Calculated properties

compound & space group & system & functional & remark & volume per atom [A^3/atom] & lab value \\
\hline
ZrO$_{2}$ & P4$_{2}$/nmc & +2% uniaxial strain along [001] & rigid-ion Morse (force field) & doubtful & 11 & unstrained ZrO2 (P42/nmc): volume 11.16 Å³/atom (diffraction) \\
Fe$_{2}$Se$_{3}$ & R-3c & - & GGA-PBEsol & - & 16 & - \\
NiIrW$_{2}$ & Pmmm & - & r2SCAN+rVV10 & - & 14 & - \\
SrCaW2O8 & I-4 & - & GGA-PBEsol & - & 14 & - \\